First-principles data

Formula; Symmetry; System; Functional; Calculated band-gap energy [eV]; observed
ordered Ba₀.₅Sr₀.₅Cd₂Si₂; Cm; (001)-plane biaxial strain: +2%; PBE+D3; 0.00; -
Na2In2GeS6; Cc; -; HSE06@PBE; 3.36; band gap = 3.17 eV (powder, 298 K, UV-vis diffuse reflectance)